## cotunnite-type CaH2 in Pnma
DFT-PBEsol results
volume per atom: 11.4 Å³/atom
experiment: volume 12.25 Å³/atom (150 K, diffraction)

## alpha-LiIO$_{3}$
DFT (LDA) results
electronic contribution to the dielectric constant: 4.35
experiment: electronic permittivity 3.06 (along c, measured optical dielectric tensor)

## SrBi$_{2}$O$_{6}$ in P$\bar{3}$1m
r2SCAN+rVV10 results
calculated smallest valence-to-conduction band separation at the same k-point: 2.02 eV

## EuZnGeS$_{4}$ in Fddd
PBE+D3 results
volume per atom: 21.9 Å³/atom
experiment: volume 23.04 Å³/atom (296 K, diffraction)

## RbPb2Br5 in I4/mcm
DFT (r2SCAN) results
E$_{form}$: -1.33 eV per atom

## berthierite (FeSb$_{2}$S$_{4}$) in Pnma
B3LYP results
Debye temperature: 178 K
experiment: Debye temperature 247 K (orthorhombic berthierite, ceramic, calorimetric, heat capacity below 6 K)

## rutile MnF2 in P42/mnm
revPBE results
volume per atom: 14.0 Å³/atom
experiment: volume 13.11 Å³/atom (diffraction)

## LiCrGe$_{2}$O$_{6}$ pyroxene
hybrid DFT (HSE06) results
E$_{form}$: -1.97 eV per atom

## ReB$_{4}$ in P6$_{3}$/mmc
PBE0 results
isotropic modulus of rigidity: 261 GPa
polycrystalline elastic modulus E: 623 GPa
polycrystalline Poisson's ratio ν: 0.192
elastic stiffness c11: 640 GPa
elastic stiffness c12: 130 GPa
elastic stiffness c13: 116 GPa

## Ba$_{2}$BiInSe$_{5}$ in Cmc2$_{1}$
DFT-PBE results
volume per atom: 31.5 Å³/atom
experiment: volume 30.29 Å³/atom (293 K, diffraction)

## CuFeSe2 in P-42m
DFT-PBEsol results
volume per atom: 19.7 Å³/atom
experiment: CuFeSe2 (P-42c): volume 21.12 Å³/atom (diffraction)

## brunogeierite (Fe$_{2}$GeO$_{4}$)
r2SCANh results
remark: in its own antiferromagnetic order
net magnetic moment μ: 0.00 Bohr magnetons per atom

## TiNiSb in F$\bar{4}$3m
B3LYP results
volume per atom: 18.2 Å³/atom
experiment: volume 16.87 Å³/atom (diffraction)

## AlI$_{3}$ in P2$_{1}$/c
r2SCAN-L results
calculated smallest valence-to-conduction band separation at the same k-point: 3.36 eV

## D023 HfAl$_{3}$
rVV10 results
E$_{form}$: -0.39 eV per atom
experiment: formation enthalpy -148 kJ/mol (powder, 300 K, high-temperature direct drop calorimetry)

## alpha-SnSe in Pnma
DFT-PBEsol results
volume per atom: 25.9 Å³/atom
experiment: SnSe (Fm-3m): volume 27.27 Å³/atom (diffraction)

## Ca4LaO(BO3)3 in Cm
vdW-DF2 results
isotropic modulus of rigidity: 39.9 GPa
polycrystalline elastic modulus E: 105 GPa
polycrystalline Poisson's ratio ν: 0.311
elastic stiffness c11: 149 GPa
elastic stiffness c12: 59.5 GPa
elastic stiffness c13: 73.7 GPa

## K2Au2SnS4 in P-1
rVV10 results
volume per atom: 27.1 Å³/atom
experiment: volume 26.85 Å³/atom (diffraction)

## monoclinic KYbW$_{2}$O$_{8}$
optB88-vdW results
net magnetic moment μ: 0.08 Bohr magnetons per atom

## CePO4 in P21/c
PBE+D3 results
elastic stiffness c33: 174 GPa
elastic stiffness c44: 48.9 GPa
elastic stiffness c66: 43.8 GPa

## KEuPSe4 in P21/m
DFT (r2SCAN) results
μ$_{spin}$(Eu): 6.83 μ_B

## Cu2CoSnS4 in I-42m
BEEF-vdW results
remark: without LO-TO splitting
ω$_{max}$(Γ): 311 cm^-1

## CrB-type NiB
DFT-PBEsol results
volume per atom: 7.8 Å³/atom
experiment: volume 8.02 Å³/atom (diffraction)

## holmium orthoferrite (HoFeO$_{3}$)
HSEsol results
remark: 4f moments left out
μ$_{spin}$(Fe): 3.94 μ_B
experiment: ordered moment 4.6 μB (for Fe, 43 K)

## Ag3PO4 in P-43n
HSEsol results
volume per atom: 13.3 Å³/atom
experiment: volume 13.68 Å³/atom (diffraction)

## zinc blende CuI
r2SCANh results
highest zone-center phonon frequency with LO-TO splitting: 144 cm^-1
zone-center LO phonon frequency: 144 cm^-1
experiment: zone-centre LO phonon 18.6 meV, or 150 cm⁻¹

## RbClO$_{3}$ in R3m
HSE06+D3 results
remark: without LO-TO splitting
ω$_{max}$(Γ): 1000 cm^-1

## α-WB
PBE+D3 results
isotropic modulus of rigidity: 219 GPa
polycrystalline elastic modulus E: 546 GPa
polycrystalline Poisson's ratio ν: 0.248
elastic stiffness c11: 590 GPa
elastic stiffness c12: 246 GPa
elastic stiffness c13: 241 GPa
experiment: WB (β, orthorhombic Bf CrB-type, Cmcm): Young's modulus 608 GPa

## BaGd$_{2}$CuO$_{5}$ in Pnma
BLYP results
remark: in its own antiferromagnetic order
net magnetic moment μ: 0.00 Bohr magnetons per atom

## orthorhombic ZnSiN$_{2}$ in Pna2$_{1}$
optB86b-vdW results
volume per atom: 10.4 Å³/atom

## LiIn in Fd-3m
BLYP results
E$_{form}$: -0.28 eV per atom

## L21 Ni$_{2}$MnGa
DFT (LDA) results
E$_{form}$: -0.21 eV per atom
experiment: formation enthalpy -119 kJ/mol (give or take 0.04, by high-temperature direct reaction calorimetry)